crystal & symmetry & case & method & remark & result & observed \\
\hline
La$_{8}$P$_{3}$NS$_{3}$ & R$\bar{3}$m & Te-for-P substitution (Te$_{P}$), 1 in 6 & SOGGA11 & - & mean density of states in a window of roughly ±0.4 eV centred on E$_{F}$ 0.613 states/eV per atom & - \\
Ba$_{5}$Zn$_{6}$ & P$\bar{6}$m2 & - & HSE & doubtful: it includes the strain energy of another functional's geometry & formation energy from the elements -0.13 eV/atom & - \\
Ra$_{2}$MgSb$_{2}$ & Ibam & neutral vacant Mg site (Va$_{Mg}$), 30-atom cell & TPSS & - & computed max. energy gap near E$_{F}$ 0.893 eV; computed highest occupied to lowest unoccupied eigenvalue gap 0.000 eV & - \\
TaN & I4$_{1}$md & - & r²SCAN & - & volume per atom 10.8 Å³ per atom & TaN (P6/mmm): volume = 11.28 Å³/atom (diffraction) \\
RaTe & - & (110) surface slab, about 13 Å thick & r²SCAN & - & computed E$_{g}$ (direct) 1.667 eV & - \\
HfZrCu6 & R-3 & - & GGA-PBEsol & - & wavenumber of the lowest-lying optical phonon at the Brillouin zone centre (negative if imaginary) 57.55 cm⁻¹ & - \\
MnFe6Al5 & Cmmm & - & SevenNet-l3i5 (machine-learned potential) & - & shear modulus (VRH average) 84.53 GPa; Young's modulus (Voigt–Reuss–Hill average) 222.5 GPa; Poisson's ratio (Hill) 0.316; isotropic aggregate V$_{P}$ 7.139 km/s; isotropic aggregate V$_{S}$ 3.702 km/s; Θ$_{D}$ (elastic) 542.2 K & - \\
CrIr$_{2}$Rh & I$\bar{4}$m2 & neutral vacant Ir site (Va$_{Ir}$) (site 1 of 2), 32-atom cell, from the pure elements & r2SCAN+rVV10 & doubtful: it includes the strain energy of another functional's geometry & formation energy 2.48 eV & - \\
Ti$_{3}$CuZn$_{2}$ & P4/mmm & neutral H interstitial defect (H$_{i}$), 24-atom cell, from the pure elements & r²SCAN & - & formation energy -0.50 eV & - \\
Cd$_{5}$Sn$_{3}$S$_{8}$ & Pmm2 & - & SCAN & doubtful: it includes the strain energy of another functional's geometry & formation energy from the elements -0.56 eV/atom & - \\
La$_{3}$TiAlS$_{7}$ & P6$_{3}$ & Cl-for-S substitution (Cl$_{S}$) (site 3 of 3), 1 in 14 & HSE & - & spin polarization ratio near the Fermi energy 2.11 %; net spin magnetization integrated over the cell 5 Bohr magnetons; largest atomic spin magnetic moment 1.620 Bohr magnetons & - \\
CaCu$_{3}$S$_{3}$ & R$\bar{3}$ & Ba-for-Ca substitution (Ba$_{Ca}$), 1 in 8 & DFT-LDA & - & mean density of states in a window of roughly ±0.4 eV centred on E$_{F}$ 0.617 states/eV per atom & - \\